{"formula": "Ga3 Hf3 Mo2", "sg": "P63/mcm", "xc": "DFT (LDA)", "volume per atom [Å^3/atom]": 16.7}
{"formula": "S2 Se4 Ti2 V1", "sg": "P3m1", "case": "+1.5% uniaxial strain parallel to [1-100]", "xc": "DFT (LDA)", "density of states within about 0.2 eV of the Fermi energy [states/eV per atom]": 0.445, "spin polarisation in the vicinity of the Fermi level [%]": 8.54, "largest local spin magnetic moment μ_spin [Bohr magnetons]": 0.796}
{"formula": "titanium", "sg": "P6/mmm", "xc": "EAM (force field)", "lowest optical phonon frequency at Γ (imaginary shown as negative) [1/cm]": -91.21}
{"formula": "Al1 O8 Si2 Ta1", "sg": "I-4m2", "xc": "DFT-PBE", "conduction-band effective mass [m₀]": 1.31}
{"formula": "Na6Te5O", "sg": "P31m", "xc": "MACE-MPA-0 (machine-learned potential)", "G_Hill [GPa]": 5.59, "Young's modulus (Voigt–Reuss–Hill average) [GPa]": 15.33, "ν (Hill average)": 0.370, "longitudinal wave velocity of the polycrystalline aggregate [km s⁻¹]": 2.798, "polycrystalline transverse sound velocity [km s⁻¹]": 1.271, "Debye characteristic temperature from elastic data [K]": 134.9}
{"formula": "titanium dioxide", "sg": "P21/c", "case": "in the HfO2 lattice", "experiment": "unstrained TiO2 (anatase, I41/amd): hole mass 0.8 m_e (298 K)", "xc": "DFT-PBEsol", "remark": "doubtful: a control may not isolate what it is meant to, or may not be quite as described", "harmonic average of the effective mass of holes over crystal directions [m₀]": 1.885}
{"formula": "Pd1 Pt3 Sn4 Ti4", "sg": "P-43m", "case": "+4.5% [110]/[001] shear strain", "xc": "DFT-PBEsol", "harmonic average of the effective mass of holes over crystal directions [m₀]": 0.773, "E_strain [meV atom⁻¹]": 8.354, "τ_shear [GPa]": 3.057}
{"formula": "Ag1 Al3 Li2 O6", "sg": "C2/m", "case": "-1.6% (001) biaxial strain", "xc": "DFT-PBE", "E_strain [meV atom⁻¹]": 3.740, "average in-plane stress (tensile positive) [GPa]": -3.891}
{"formula": "Ce2 Cl2 Mn1 N2", "sg": "I4/mmm", "case": "+1% uniaxial strain parallel to [001]", "xc": "DFT-PBEsol", "a [angstrom]": 3.727, "c [angstrom]": 16.28, "density ρ [g/cm^3]": 6.377, "avg. NN distance rNN [angstrom]": 2.369, "shortest N–X distance (X in the first shell) [angstrom]": 1.863, "longest N bond length in the first coordination shell [angstrom]": 1.863}
{"formula": "matlockite-type CaFI", "xc": "GW (G0W0@PBE)", "calculated Eg [eV]": 6.49}
{"formula": "L12 MnNi3", "case": "-2.25% (001) biaxial strain", "experiment": "unstrained MnNi3 (Pm-3m): volume 11.60 Å³/atom (diffraction)", "xc": "SevenNet-l3i5 (machine-learned potential)", "volume per atom [Å^3/atom]": 11.1}
{"formula": "HfAg", "sg": "P4/nmm", "xc": "r2SCAN+SOC", "density of states within about 0.2 eV of the Fermi energy [states/eV per atom]": 0.523, "average vF [10⁵ m/s]": 4.728}